DFT results

| crystal | space group | case | method | remark | IP [eV] | experiment |
|---|---|---|---|---|---|---|
| Cd2As3I(001) surface | C2/c | film 7.8 angstroms in thickness | DFT (PBEsol) | - | 4.8 | - |
| Si3C2Ge | C2221 | (110) surface, 4.5 Å film | DFT (PBEsol) | - | 4.3 | - |
| Ga3P2As(110) surface | Cmc2_1 | film 3.8 angstroms in thickness | DFT (PBEsol) | - | 5.7 | - |
| InGaSbAs(11-20) surface | R3m | film 6.5 angstroms in thickness | PBE+D3(BJ) | - | 4.7 | - |
| hexagonal Y2O3(11-20) surface | P-3m1 | film 11.0 angstroms in thickness | DFT-LDA | - | 4.7 | - |
| MoSeTe | P-3m1 | ultrathin sheet, 1-layer | DFT (PBE) | doubtful | 5.5 | - |
| InP(110) surface | - | film 18.7 angstroms in thickness | WC | - | 5.2 | ionisation energy = 5.85 eV ((110) face, photoemission) |
| Sn3PbSe4 | - | sheet | DFT (PBE) | doubtful | 4.3 | - |
| InSb3Te6 | Cm | sheet, 1 layer | PBE+D3 | doubtful | 4.7 | - |
| ordered AlP0.5Sb0.5(11-20) surface | R3m | film 10.3 angstroms in thickness | r²SCAN+rVV10 | - | 5.2 | - |
| ordered Ga0.2Al0.8P(100) surface | Imm2 | film 3.9 angstroms in thickness | DFT (PBE) | - | 6.0 | - |
| CuPt-ordered In0.5Al0.5P(11-20) surface | - | film 6.1 angstroms in thickness | DFT (PBEsol) | - | 5.5 | - |
| ScGaO3(001) surface | Pnma | film 5.0 angstroms in thickness | DFT (PBEsol) | - | 6.6 | - |
| shcherbinaite (V2O5) | - | (010) facet, film 11.5 angstroms in thickness | DFT (PBEsol) | - | 6.6 | - |
| perovskite MgGeO3(001) surface | Pnma | film 7.4 angstroms in thickness | DFT-LDA | - | 6.9 | - |
| ordered CrBr0.5Cl2.5 | - | ultrathin sheet | PW91 | doubtful | 6.6 | - |